Computed values

Compound & Symmetry & experiment & Method & Remark & Computed energy gap [eV] \\
\hline
In8W7Se15S7 & P-3 & - & r²SCAN & - & 0.43 \\
Bi4O7 & P-1 & band gap 1.82 eV (powder, UV-vis diffuse reflectance) & G0W0 with spin-orbit coupling & - & 2.35 \\
Fe2Mn2BSbAs & P4/m & - & r²SCAN & - & 0.00 \\
AgLa2PO2 & P63/mmc & - & r²SCAN & - & 0.45 \\
NbTiAlO6 & Cmmm & - & HSE & - & 3.37 \\
Cs5Rb10Cu15SbO40As9 & Cm & - & HSE & - & 3.25 \\
Ga2In4O9 & Cmcm & - & r²SCAN & - & 1.92 \\
ThBa2As2Se & P-3m1 & - & r2SCAN+rVV10 & - & 0.91 \\
Zn3TeS2 & I-4m2 & - & HSE & - & 2.12 \\
PrNaTe2 & R-3m & - & HSE & 4f levels left out & 1.71 \\
B5C2N5 & Cm & - & HSE & - & 2.65 \\
BiGa8As7 & F-43m & - & HSE & - & 0.53 \\